Computed values

[PBEsol] CsKAgSbCl6 [F-43m]: harmonic mean of the directional hole effective masses = 0.414 m₀
[MACE-MPA-0 (machine-learned potential)] (0001)-oriented ordered W0.8Mo0.2 surface [R-3m], film thickness 4.5 Å: surface energy = 3.73 J/m^2
[revPBE] TaMoS4, 2D form (remark: doubtful: it includes the strain energy of another functional's geometry): mixing enthalpy ΔH_mix with respect to MoS2 and TaS2 in the same 2D structure = 12.39 meV/atom
[LDA] Fe2CoNi [P4/mmm], Li replacing Ni, 12.5% Li substitution: lattice constant a = 2.845 Å, cell parameter along the c axis = 5.225 Å, average of the 14 shortest interatomic distances from the doping site = 2.553 Å, lattice volume change on a per-atom basis = -0.105 %
[PBE] Cu6SeS5 [P3m1], neutral Cu vacancy (site 6 of 6), 36-atom cell: density of states within about 0.4 eV of the Fermi energy = 0.407 states/eV per atom
[PBEsol] ordered Hf0.5Ti0.5O2, thin film exposing the (001) face, ≈7-Å-thick layer, indices in the ordered crystal's lattice basis: lattice constant a = 3.885 Å, b = 10.77 Å, mean distance to the closest neighbouring atom = 1.919 Å, vertical distance between the top and bottom atoms = 5.853 Å
[LDA] K2Ag2TiTe4 [P42/mcm] (remark: doubtful: it includes the strain energy of another functional's geometry): formation energy per atom = -0.64 eV atom⁻¹
[WC] (010)-oriented LiCoF4 surface [P21/c], film thickness 4.8 Å (remark: not the ground state): IP = 7.47 eV
[rVV10] ordered Zr5Al0.5Ga0.5Sn3 [P-31m] (remark: doubtful: it includes the strain energy of another functional's geometry): mixing enthalpy with respect to P63/mcm Zr5AlSn3 and P63/mcm Zr5GaSn3 = 0.915 meV/atom
[PBEsol] TaNbRu2 [P4/mmm], W substituting for Ta, 1 in 8: lattice constant a = 3.016 Å, cell parameter along the c axis = 6.825 Å, average of the 8 shortest interatomic distances from the doping site = 2.642 Å, lattice volume change on a per-atom basis = -0.235 %
[r²SCAN] GaB6As [C2], neutral B vacancy (site 12 of 12), 32-atom cell, from the pure elements: formation enthalpy = 2.96 eV
[LDA] (110)-oriented FePtNi2 surface [Pmmm], film thickness 6.3 Å: density of states within about 0.2 eV of the Fermi energy = 1.061 states/eV per atom, spin polarisation of the electronic states near the Fermi level = -71.52 %, largest local spin magnetic moment μ_spin = 3.035 μ_B
[HSE06@PBE] CsTlClI [P4mm], (110) surface, 3.5 Å film: IP = 5.46 eV
[r²SCAN] ordered W0.5Mo0.5O3 [P4mm]: lattice constant a = 5.295 Å, cell parameter along the c axis = 4.014 Å
[r²SCAN] rutile MgF2 [P42/mnm], In replacing Mg, sublattice concentration 1/8: cell spin magnetic moment = 1 μ_B
[HSE06] InTe [R3m]: theoretical band gap Eg = 0.81 eV; vs observed: InTe (tetragonal TlSe-type, I4/mcm): band gap 0.4 eV (77 K, scanning tunnelling spectroscopy)
[LDA] 2H-SnS2, 2D form, 3L: theoretical band gap Eg = 1.31 eV; vs observed: SnS2 (P-3m1): band gap 2.27 eV (monolayer)
[PBE+D3(BJ)] TiMoSe4 [Pmma], 2D form, 1-layer: cleavage energy Ecl = 0.56 J/m^2
[PBE] Nb2Mo3, thin film exposing the (100) face, thickness ≈ 13 Å, indexed as {211} in the underlying cubic cell, W substituted for the outermost Mo: mean distance to the closest neighbouring atom = 2.656 Å, vertical distance between the top and bottom atoms = 11.41 Å, nearest-neighbour distance from a substitution site to the rest of the slab = 2.542 Å
[PBE] SnGeSiN4 [Pm], neutral antisite Sn on the Ge sublattice (site 1 of 2), vs. pure elements, 28 atoms/cell (remark: doubtful: it includes the strain energy of another functional's geometry): formation enthalpy = 1.54 eV
[HSE06@PBE] 3R-WS2 [R3m], 2D form, 3L (remark: doubtful): E_vac − E_CBM = 3.64 eV
[PBEsol] (0001)-oriented Al2Cu surface [P-3m1], film thickness 6.2 Å (remark: doubtful: it includes the strain energy of another functional's geometry): surface energy = 1.33 J/m^2
[r²SCAN] TiW [P21/m]: density of states within about 0.2 eV of the Fermi energy = 1.094 states/eV per atom, average Fermi velocity = 3.469 10⁵ m/s
[PBEsol] TiMoAl10 [P312], Hg replacing Al (site 4 of 5), sublattice concentration 1/30 (remark: doubtful): density of states within about 0.4 eV of the Fermi energy = 0.520 states/eV per atom
[PBE] (001)-oriented CuZnS4 surface [P21/c], film thickness 11.9 Å: surface energy = 0.18 J/m^2
[PBEsol] In2NP [Pmn21], (100) surface, 3.8 Å film: IP = 5.47 eV
[HSE06@PBE] (110)-oriented cubic LiI surface, film thickness 6.3 Å: theoretical band gap Eg = 4.10 eV; vs observed: bulk LiI (Fm-3m): band gap 5.9 eV
[r²SCAN] (001)-oriented Ta6Mo surface [C2/m], film thickness 7.2 Å: density of states within about 0.2 eV of the Fermi energy = 0.979 states/eV per atom
[vdW-DF2] WTeS [C2/m], 2D form, 1-layer: effective mass of electrons = 0.36 m₀
[PBE] Gd2O2Se [P-3m1]: largest local spin magnetic moment μ_spin = 6.770 μ_B
[PBEsol] (11-20)-oriented CrMo3C2N2 surface [P-6m2], film thickness 4.2 Å (remark: doubtful): surface energy = 3.11 J/m^2
[LDA] ZrMo2 [I41/amd], neutral vacant Mo site, -0.8% biaxial (001) strain, 24-atom supercell, Mo-rich conditions (remark: doubtful: it includes the strain energy of another functional's geometry): formation enthalpy = 3.45 eV